Calculated properties

* LuCu4In in F-43m: BEEF-vdW Poisson's ratio (Hill) 0.269, polycrystalline longitudinal sound velocity 4.185 km s⁻¹, polycrystalline shear wave velocity 2.354 km s⁻¹, Debye temperature derived from elastic moduli 310.3 K [measured: Debye temperature 305 K (calorimetric, relaxation calorimetry)]
* LiNbO3-type MgTiO3 in R3c, -0.5% uniaxial strain parallel to [0001]: DFT-r2SCAN minimum optical phonon frequency ω_min at the Γ point (imaginary modes negative) 254.0 cm-1, Tr(κL)/3 at 300 K 13.24 W m-1 K-1, lattice thermal conductivity perpendicular to the c axis at 300 K 13.31 W m-1 K-1, κph ∥ c at 300 K 13.09 W m-1 K-1, isotopically pure lattice thermal conductivity κ_pure at 300 K, averaged over x, y and z 13.40 W m-1 K-1 [measured: unstrained MgTiO3 (R-3): thermal conductivity 6.7 W/(m K) (ceramic, 298 K, 1.7% porosity), thermal conductivity 7.53 W/(m K) (commercial dielectric ceramic grade)]
* IrPt2Sn in P4/mmm: DFT-HSE06 cell volume per atom 16 Å^3/atom
* Ge6SSeTe4 in P3m1: r²SCAN+rVV10 heat of formation -0.1 eV per atom
* ordered CdS0.2Te0.8 in R3m, +0.8% uniaxial strain parallel to [1-100]: DFT-r2SCAN calculated direct band gap 0.709 eV
* Sc2InAlN4 in P3m1, at 8 GPa: DFT-r2SCAN (remark: without LO-TO splitting) highest-frequency Γ mode without LO–TO splitting 777 cm-1
* NbV3CN3 in P3m1: DFT-HSE06 cell volume per atom 9 Å^3/atom
* Rb2Sr2AsSb in P4mm: DFT-HSE06 heat of formation -0.9 eV per atom
* RhPdZnAl in P4mm: DFT-r2SCAN a 3.021 Å, cell parameter along the c axis 5.957 Å, mass density 9.213 g cm⁻³, mean NN distance 2.582 Å, d_min(Pd–first shell) 2.626 Å, d_max from Pd to its first coordination shell 3.047 Å
* InAl2P2N in Imm2: PET-OMat-S+D3(BJ) (machine-learned potential) Debye temperature derived from elastic moduli 457.7 K
* Mo8CrW in P-1: DFT-HSE06 heat of formation 0.1 eV per atom
* Sr2Na2AsPO8 in Amm2: r²SCAN+D3(BJ) conduction-band effective mass 0.49 m_e
* Co4GeSi in P4/mmm: PBEsol+SOC density of electronic states g(E) within roughly 0.2 eV on either side of the Fermi level 1.486 states/eV per atom, maximum spin magnetic moment on a single atom 0.277 Bohr magnetons, maximum absolute local orbital moment 0.026 Bohr magnetons
* Hf2TiSiC4 in P3m1, at 2 GPa: SevenNet-l3i5 (machine-learned potential) cell volume per atom 14 Å^3/atom
* SrAg3Ga2 in P6/mmm, on the lattice of SrPt3Ga2: optB86b-vdW density of electronic states g(E) within roughly 0.2 eV on either side of the Fermi level 0.525 states/eV per atom
* La2CoNiSe6 in R-3: DFT-PBEsol cell volume per atom 21 Å^3/atom